Computed values

We ran r2SCAN+U on Mn3Al8O18 [P2/c] and found that its shear elastic modulus is 152 GPa and its elastic modulus (E) is 377 GPa.
When CoTeSe [Pmn21] (double counting: fixed, kelvin: 600) is calculated with PBEsol+DMFT at 600 K with a fixed double counting, paramagnetic, the band gap of the paramagnetic state from DMFT is 0.0 eV, the DMFT mass renormalization is 2.1, the DMFT-calculated electronic heat capacity coefficient per f.u. is 15.0 mJ/(mol K²), the maximum single-axis long-lived local moment of the paramagnetic phase from DMFT is 0.6 Bohr magnetons and the largest equal-time local moment ⟨m_z²⟩^(1/2) from dynamical mean-field theory (DMFT) is 1.48 Bohr magnetons.
As measured, TlCuSe (P4/nmm) has a band gap of 0.56 eV (polycrystal, doped, Arrhenius fit of Hall carrier density). We ran r2SCAN+rVV10 on TlCuSe [P63/mmc] and found that its calculated E_g is 0.08 eV.
We ran r2SCAN meta-GGA on ordered SiSe0.5S1.5 [C2] and found that its clamped-ion permittivity ε_∞ computed with the r2SCAN functional is 5.07.